1. ZnSnF₆ in Pm: PBE+D3(BJ) (remark: doubtful) reciprocal of the direction-averaged inverse hole effective mass 7.827 m_0
2. rock salt SnS in Fm-3m: GGA-PBEsol average volume per atom 23.5 Å³/atom; vs experiment: volume 24.39 Å³/atom (diffraction)